Calculated properties

compound & space group & system & expt. & theory & remark & result \\
\hline
Cd$_3$HgZn$_2$Te$_6$ & Cm, no. 8 & - & - & PET-OMAD-S (machine-learned potential) & - & lowest ω$_{opt}$(Γ) (< 0 if imaginary) 21.13 cm⁻¹ \\
L12 LaTl$_3$ & Pm$\bar{3}$m, no. 221 & - & - & PBE & - & cell volume per atom 29.4 Å^3/atom \\
CeOS & F-43m & - & - & SevenNet-0 (machine-learned potential) & doubtful: the cell is unstable against strain in DFT & C$_{11}$ 182.5 GPa; C$_{12}$ 78.35 GPa; C$_{44}$ -435.9 GPa \\
In$_5$ScN$_6$ & P31m, no. 157 & - & - & LDA & - & effective mass of electrons 0.12 m₀ \\
GdPtBi & P4$_2$/mmc, no. 131 & - & GdPtBi (half-Heusler (MgAgAs type), F-43m): ordered moment = 7.6 μB (for Gd, 0 K, neutron powder diffraction) & LDA (VWN) & - & largest atomic spin magnetic moment 6.937 μ_B \\
β-gallium sesquioxide & C2/m, no. 12 & +1.5% uniaxial deformation along [100] & unstrained Ga2O3 (C2/m): volume = 10.44 Å³/atom (273 K, diffraction) & GFN1-xTB (tight binding) & - & cell volume per atom 11.2 Å^3/atom \\
CdZnAl$_4$O$_8$ & F$\bar{4}$3m, no. 216 & - & - & PBEsol & - & bulk modulus 194 GPa \\
ZrNbTi2O8 & C222 & +0.8% biaxial strain in the (010) plane & - & MACE-MPA-0 (machine-learned potential) & - & cell volume per atom 13.2 Å^3/atom \\